## Sr2Sn in Pnma
r²SCAN results
formation enthalpy: -0.75 eV atom⁻¹

## monoclinic Li2Cd3O4 in No. 12
r²SCAN results
formation enthalpy: -1.46 eV atom⁻¹

## Sb4Se3SI4 in Pm
r2SCAN+rVV10 results
formation enthalpy: -0.37 eV atom⁻¹

## monoclinic Rb3MnO3 in No. 14
r2SCAN+U results
formation enthalpy: -1.66 eV atom⁻¹

## tetragonal BeSnSb2 in No. 122
HSEsol results
formation enthalpy: -0.04 eV atom⁻¹

## tetragonal In2SnS in No. 122
r2SCAN+rVV10 results
formation enthalpy: -0.28 eV atom⁻¹

## FeB-type ThSi
r²SCAN results
formation enthalpy: -0.72 eV atom⁻¹
lab value: formation enthalpy -126 kJ/mol (298 K)

## orthorhombic ScTcGa in No. 74
r²SCAN results
formation enthalpy: -0.54 eV atom⁻¹

## orthorhombic AgScSe2 in No. 19
r²SCAN results
formation enthalpy: -1.26 eV atom⁻¹

## chalcopyrite CdGeAs2 in No. 122
HSE06 results
formation enthalpy: -0.14 eV atom⁻¹
lab value: formation enthalpy -64.8 kJ/mol

## rhombohedral KPt2S3 in No. 166
r²SCAN results
formation enthalpy: -0.81 eV atom⁻¹

## xanthiosite (Ni3(AsO4)2) in No. 14
r2SCAN+U results
formation enthalpy: -1.41 eV atom⁻¹
lab value: Ni3(AsO4)2 (phase not stated): formation enthalpy -1849.3 kJ/mol (298.15 K)

## orthorhombic AgVO2(SeO3) in No. 57
r2SCAN+U results
formation enthalpy: -1.42 eV atom⁻¹

## hexagonal SrGa12O19 in No. 186
r²SCAN results
formation enthalpy: -2.17 eV atom⁻¹

## cubic Bi2Pt2O7 in No. 227
r²SCAN results
formation enthalpy: -0.98 eV atom⁻¹

## monoclinic SrCa3Hf4O12 in No. 6
r²SCAN results
formation enthalpy: -3.65 eV atom⁻¹

## LaMnSi in P4/nmm
r²SCAN results
formation enthalpy: -0.61 eV atom⁻¹

## Gd3FeO6 in Cmc21
HSE06 results
formation enthalpy: -3.13 eV atom⁻¹

## monoclinic Na4MgSi2Se6 in No. 5
r²SCAN results
formation enthalpy: -1.13 eV atom⁻¹

## Ti4MoC5 in R-3m
r²SCAN results
formation enthalpy: -0.80 eV atom⁻¹

## orthorhombic HfV2O6 in No. 60
HSEsol results
formation enthalpy: -3.00 eV atom⁻¹

## V6O11 in P-1
r2SCAN+U+rVV10 results
formation enthalpy: -2.50 eV atom⁻¹
lab value: formation enthalpy -4099 kJ/mol (powder, 298.15 K, combustion calorimetry)

## CaCd2P2 in P-3m1
r2SCAN+rVV10 results
formation enthalpy: -0.72 eV atom⁻¹

## HfTi3 in P63/mmc
r²SCAN results
formation enthalpy: 0.03 eV atom⁻¹